Computed values

[vdW-DF-cx] potassium lutetium tungsten oxide (KLuW2O8) (No. 15): volume = 12.8 Å³ per atom; vs experiment: volume = 12.78 Å³/atom (293 K, diffraction)
[DFT (PBEsol)] Ba3Dy2P4S16 (No. 60): lattice constant a = 18.908 Å, lattice constant b = 10.194 Å, lattice constant c = 12.507 Å; vs experiment: a = 19.112, b = 10.265, c = 12.602 Å (293 K, diffraction, on the paper's own axes)
[PET-OMat, harmonic, on a structure that the potential relaxed and DFT didn't] zinc telluride (ZnTe) (remark: without LO-TO splitting): highest zone-center phonon = 167 cm⁻¹; vs experiment: highest zone-centre phonon = 176.8 cm⁻¹ (inelastic neutron scattering at room temperature)
[vdW-DF2] cubic Laves phase TmPt2: lattice constant a = 7.866 Å; vs experiment: a = 7.556 Å (diffraction)
[SCAN] LiSrBO3 (P21/c): volume = 11.6 Å³ per atom; vs experiment: volume = 11.64 Å³/atom (diffraction)
[BLYP] iron pyrite (FeS2): lattice constant a = 5.539 Å; vs experiment: a = 5.407 Å (pyrite, 299 K)
[revPBE+D3] orthorhombic SmCrO3 (remark: 4f moments left out): spin moment of Cr = 2.25 μB
[PBE0] ceria (CeO2) (No. 225) (remark: without LO-TO splitting): highest zone-center phonon = 451 cm⁻¹; vs experiment: highest zone-centre phonon = 464 cm⁻¹ (cubic fluorite, ceramic, 300 K, Raman scattering)
[revTPSS] CaZn2 (Imma): lattice constant a = 4.509 Å, lattice constant b = 7.258 Å, lattice constant c = 7.411 Å; vs experiment: a = 4.591, b = 7.337, c = 7.667 Å (on the paper's own axes)
[revPBE] barium lanthanum zinc oxide (BaLa2ZnO5) (No. 140): volume = 16.0 Å³ per atom; vs experiment: volume = 15.37 Å³/atom (diffraction)
[HSEsol] 312 MAX phase Ti3GeC2 (remark: without LO-TO splitting): highest zone-center phonon = 713 cm⁻¹; vs experiment: highest zone-centre phonon = 664 cm⁻¹ (highest Raman-active mode, A1g, Raman spectroscopy)
[DFT (PBE)] Na3As-type Na3Sb: calculated band gap = 0.39 eV; vs experiment: band gap = 1.1 eV (α)
[DFT-LDA] alpha-InCl (No. 198): lattice constant a = 11.819 Å; vs experiment: a = 12.373 Å (β (yellow, cubic))
[B3LYP] 1T-GeI2 (remark: it relaxed far from the starting structure): lattice constant a = 4.405 Å, lattice constant c = 11.391 Å; vs experiment: a = 4.249 Å (CdI2 type)
[G0W0 and the Bethe-Salpeter equation, for the lowest exciton, which may be dark or indirect] Tl2BiP2S7 (C2/c), on the r2SCAN+rVV10 structure (remark: estimated for the indirect exciton, with the direct one at 2.98 eV): calculated optical gap = 2.89 eV
[revPBE] Pb2NbO2(SeO3)2Cl (No. 4) (remark: it relaxed far from the starting structure): volume = 19.1 Å³ per atom; vs experiment: volume = 16.40 Å³/atom (293 K, diffraction)
[PET-MAD (a learned potential that was trained on r2SCAN), at its own relaxed structure and not DFT's] Lu5In3 intermetallic (No. 193): volume = 26.4 Å³ per atom
[r2SCANh] kesterite Cu2ZnGeS4 (No. 82): calculated least direct gap = 1.82 eV; vs experiment: band gap = 1.85 eV (kesterite, direct)
[r2SCAN meta-GGA] delafossite CuGaO2 (remark: the highest polar mode's): TO phonon at Γ = 622 cm⁻¹
[revPBE+D3] Cu3Au-type PdCu3: formation energy = -0.09 eV per atom
[vdW-DF2] monoclinic HfO2 (P21/c): lattice constant a = 5.238 Å, lattice constant b = 5.263 Å, lattice constant c = 5.446 Å, cell angle β = 99.30 degrees; vs experiment: a = 5.116, b = 5.172, c = 5.295 Å (on the paper's own axes)
[r2SCAN+D4] 2H-SnS2 (No. 164): formation energy = -0.51 eV per atom; vs experiment: formation enthalpy = -153.6 kJ/mol (298 K)
[B3LYP] wurtzite CdS (No. 186): bulk modulus = 53 GPa; vs experiment: bulk modulus = 59 GPa (hexagonal, 293 K, polycrystal average from single-crystal data)
[MS2] tetragonal gamma-LiAlO2: lattice constant a = 5.153 Å, lattice constant c = 6.232 Å; vs experiment: a = 5.169, c = 6.267 Å (γ)
[BLYP] barium ruthenium oxide (Ba4Ru3O10) (No. 64): calculated band gap = 0.16 eV
[vdW-DF3-opt2] Cs2HgCl4 (Pnma): elastic constant C33 = 15.1 GPa, elastic constant C44 = 1.4 GPa, elastic constant C66 = 2.1 GPa
[B3LYP] AgCd2GaS4 (Pmn21), on the r2SCAN structure: calculated least direct gap = 2.47 eV; vs experiment: band gap = 2.15 eV (300 K)
[SCAN] calcium copper oxide (Ca2CuO3) (No. 71): spin moment of Cu = 0.53 μB; vs experiment: ordered moment = 0.1 μB (for Cu, approximate value)
[revTPSS] rock-salt TiC: lattice constant a = 4.318 Å; vs experiment: a = 4.328 Å (B1 (NaCl), MC_x)
[AM05] rock-salt AgCl (No. 225): longitudinal speed of sound = 3.22 km/s, transverse speed of sound = 1.12 km/s, Debye temperature = 138 K; vs experiment: longitudinal speed of sound = 3.132 km/s (rock salt, 293 K, Hill average of single-crystal constants, ultrasonic pulse), transverse speed of sound = 1.206 km/s (rock salt, 300 K, Hill average of single-crystal constants, ultrasonic pulse), Debye temperature = 180 K (calorimetric, Debye fit near T = 0.3 theta)
[revPBE] TeI4 (I41/amd) (remark: it relaxed far from the starting structure): calculated least direct gap = 2.05 eV
[r2SCAN+D3] A15 V3Ir (No. 223): lattice constant a = 4.732 Å; vs experiment: a = 4.788 Å (A15)